Calculated properties

Fe4N (space group #221), +1% uniaxial strain along [001]; GGA-PBE; net magnetic moment μ 2.0 Bohr magnetons per atom; vs measured: unstrained Fe4N (Pm-3m): saturation moment per atom 1.772 μB (powder, magnetization)
Ga3InO6 (space group #8), -3% biaxial strain in the (010) plane, other dimensions held; GGA-PBE; average of the two in-plane principal stresses (tension taken as positive) -11.14 GPa
Sn3SO6 (space group #11); rev-vdW-DF2; formation energy from the elements -1.5 eV per atom
LaCuOSe (space group P4/nmm), -1% biaxial strain in the (001) plane; PET-OMAD-S (machine-learned potential); V/N 17 Å3/atom; vs measured: unstrained LaCuOSe (P4/nmm): volume 18.19 Å³/atom (diffraction)
InGa2As3 (space group Pm), Pm order with 50% unlike pairs; LDA; V/N 24 Å3/atom
2H-SnS2 (space group P-3m1), at 6 GPa; PBE+D3(BJ); min. optical phonon freq. at Γ (imag. as negative) 218.5 cm^-1; ⟨ε∞⟩ 10.29; vs measured: SnS2 (P-3m1) at ambient pressure: electronic permittivity 5.7 (along c)
CsCl-type PdCu, -1% biaxial strain in the (001) plane; MEAM (force field); strain energy Es 0.265 meV per atom; average of the two in-plane principal stresses (tension taken as positive) -0.306 GPa
tetragonal HfO2, at 8 GPa; BLYP; electron band mass 0.79 m_e
Mo2HfN3 (space group #164); r²SCAN; V/N 11 Å3/atom
periclase (MgO); LAK; Hill shear modulus 138.5 GPa; aggregate Young's modulus Y (VRH) 327.4 GPa; single-crystal elastic constant C11 316.5 GPa; single-crystal elastic constant C12 98.94 GPa; single-crystal elastic constant C44 162.9 GPa; vs measured: shear modulus 131 GPa, Young's modulus 310 GPa (ceramic, typical value), C11 286 GPa (single crystal, 293 K, ultrasonic), C12 95.1 GPa (rock salt, single crystal, 300 K, Brillouin light scattering with XRD), C44 155 GPa (cubic, single crystal, 298 K)
LiRbSO (space group #156); AM05; hole effective mass (harmonic mean over directions) 2.571 m_e
C54 TiSi2 (space group Fddd); GGA-PBE; unit-cell parameter a 4.806 Å; b lattice parameter 8.267 Å; c-axis lattice parameter 8.557 Å; crystallographic density Dx 4.065 g/cm^3; mean NN distance 2.541 Å; shortest bond length from Si to its first coordination sphere 2.533 Å; vs measured: a = 4.8, b = 8.268, c = 8.552 Å (diffraction, on the paper's own axes), density 3.9 g/cm³ (orthorhombic)
MoSeS (space group #164); GFN1-xTB (tight binding) (remark: doubtful: it relaxed to a cell whose proportions differ from the given one's by over 8%); V/N 19 Å3/atom
CrSbS3, isolated sheet; WC; net magnetic moment μ 0.6 Bohr magnetons per atom
WS3 (space group #129); r2SCAN+rVV10; calculated energy band gap 0.0 eV
HfSn3Se8 (space group I-42m); r²SCAN; V/N 26 Å3/atom